Computed values

[r2SCAN+rVV10] R-3m Ti5Al2C3(0001) on I41/amd TiO2(112) (remark: this method failed a lab check: work of separation): work of separation = 3.00 J/m²
[r2SCAN+rVV10] P4/mbm YB4(100) on P-6m2 WC(10-10): work of separation = 2.93 J/m², shortest distance across = 1.57 Å, contact potential = -1.65 eV
[r2SCAN+rVV10 with HSE06 band edges] Fm-3m Cu(110) contact to R-3c RhF3(10-14) (remark: this method failed a lab check: a barrier's change between two metals on one substrate): electron barrier = 1.65 eV, hole barrier = 1.56 eV
[r2SCAN+rVV10 with HSE06 band edges] I-42d AgInTe2(001)/P42/mnm FeF2(001): valence offset (film less substrate) = 0.567 eV, conduction offset (film less substrate) = -2.35 eV
[r2SCAN+rVV10] Fm-3m BaO(100) with a P63/mmc V2AlC(0001) overlayer: shortest distance across = 1.74 Å, interface dipole = 3.41 eV
[r2SCAN+rVV10] P63/mmc BaNiO3(10-10) with a R-3 ZnPtF6(01-12) overlayer: work of separation = 0.640 J/m², shortest distance across = 2.82 Å, interface dipole = 2.52 eV
[r2SCAN+rVV10 with HSE06 band edges] Fm-3m Au(110) on R-3m KLaO2(0001), fit 4 (remark: this method failed a lab check: a barrier's change between two metals on one substrate): electron barrier = 4.43 eV, hole barrier = 0.704 eV
[DFT-r2SCAN] LuFe4Ge2 [No. 58]: bulk modulus = 126 GPa; vs experiment: LuFe4Ge2 (ZrFe4Si2-type, P42/mnm): bulk modulus = 160 GPa (high-pressure powder x-ray diffraction)
[HSE06+SOC] Al0.4375Ga0.5625As/Al0.0625Ga0.9375As on GaAs(001): electron barrier from the first layer into the second = -0.326 eV, hole barrier from the first layer into the second = -0.216 eV, theoretical first layer's gap = 1.92 eV, theoretical second layer's gap = 1.37 eV
[r2SCAN+rVV10] F-43m BP(110) with a P-3m1 Co2AlSi2(11-20) overlayer: shortest distance across = 2.17 Å, interface dipole = -0.331 eV
[r2SCAN+rVV10 with HSE06 band edges] Ag(111) on Al2O3(11−20) (corundum structure): electron barrier = 3.02 eV; vs experiment: Ag on Al2O3: Schottky barrier for electrons = 2.71 eV (film, 77 K, 2.5 nm thermally grown AlOx tunnel barrier, Fowler-Nordheim tunnelling onset)
[r2SCAN+rVV10] I4/mmm Hf3Te2(001) on C2/m AlNbO4(001): shortest distance across = 3.39 Å, interface dipole = -0.0601 eV
[r2SCAN+rVV10] P-3m1 SnS2(0001) on P41212 MgAs4(100): work of separation = 0.238 J/m², shortest distance across = 2.46 Å, interface dipole = 0.628 eV
[r2SCAN+rVV10 with HSE06 band edges] Fm-3m Cs2PbCl6(110)/Fm-3m PbSe(110): valence offset (film less substrate) = -2.63 eV, conduction offset (film less substrate) = -0.514 eV
[r2SCAN+rVV10 with HSE06 band edges] I4/mmm Ca4Sb2O(001)/Fm-3m PbS(100): valence offset (film less substrate) = 0.338 eV, conduction offset (film less substrate) = 1.26 eV
[r2SCAN+rVV10] Pm-3m Ti3AlN(110) with an I4/mcm Co2B(101) overlayer: work of separation = 4.74 J/m², shortest distance across = 2.25 Å, contact potential = 1.11 eV